Computed values

| Compound | Space group | Functional | Remark | Maximum zone-center phonon frequency (no LO-TO splitting) [cm⁻¹] | experiment |
|---|---|---|---|---|---|
| orthorhombic barium yttrium indium oxide (Ba<sub>2</sub>YInO<sub>5</sub>) | Cmc2<sub>1</sub>, No. 36 | DFT-r2SCAN | without LO-TO splitting | 559 | - |
| monoclinic strontium chromium hafnium oxide (Sr<sub>3</sub>Cr<sub>2</sub>HfO<sub>9</sub>) | C2, No. 5 | r2SCAN+U | without LO-TO splitting | 850 | - |
| orthorhombic manganese titanium oxide (MnTiO<sub>3</sub>) | Cmcm, No. 63 | r2SCAN+U | without LO-TO splitting | 914 | MnTiO3 (ilmenite, R-3): highest zone-centre phonon = 684 cm⁻¹ (ceramic, 300 K, Raman spectroscopy) |
| tetragonal sodium iron arsenide (NaFeAs) | P4/nmm, No. 129 | DFT-r2SCAN | without LO-TO splitting | 258 | highest zone-centre phonon = 281 cm⁻¹ (single crystal, polarised Raman scattering) |
| orthorhombic CuPbTe<sub>2</sub>O<sub>7</sub> | Pbcm, No. 57 | DFT-r2SCAN | has imaginary modes; without LO-TO splitting | 794 | - |
| monoclinic LiSr<sub>2</sub>BeB<sub>3</sub>O<sub>8</sub> | P2<sub>1</sub>/c, No. 14 | DFT-r2SCAN | without LO-TO splitting | 1456 | - |
| triclinic AgCoS<sub>2</sub>O<sub>8</sub> | P-1, No. 2 | r2SCAN+U | has imaginary modes; without LO-TO splitting | 1226 | - |
| tetragonal Cd<sub>4</sub>Te<sub>2</sub>SeS | I-42m, No. 121 | r2SCAN+rVV10 | without LO-TO splitting | 254 | - |
| rhombohedral AgSr<sub>3</sub>SbO<sub>6</sub> | R-3c, No. 167 | DFT-r2SCAN | without LO-TO splitting | 630 | - |
| trigonal NbBaSbO<sub>6</sub> | P-31c, No. 163 | DFT-r2SCAN | without LO-TO splitting | 716 | - |
| triclinic Mg<sub>3</sub>Fe<sub>3</sub>P<sub>4</sub>O<sub>16</sub> | P1, No. 1 | r2SCAN+U | without LO-TO splitting | 1128 | - |
| Mg2P2Se6 | R-3 | r2SCAN+rVV10 | without LO-TO splitting | 495 | - |
| AgMgPO4 | I-4 | DFT-r2SCAN | without LO-TO splitting | 1038 | - |
| K2CuP | Cmcm | r2SCAN+rVV10 | without LO-TO splitting | 356 | - |
| hexagonal Cs<sub>3</sub>Ba<sub>4</sub>C<sub>3</sub>O<sub>9</sub>F<sub>5</sub> | P6<sub>3</sub>mc, No. 186 | DFT-r2SCAN | has imaginary modes; without LO-TO splitting | 1450 | - |
| tetragonal CdAg<sub>2</sub>GeS<sub>4</sub> | I-42m, No. 121 | DFT-r2SCAN | without LO-TO splitting | 372 | - |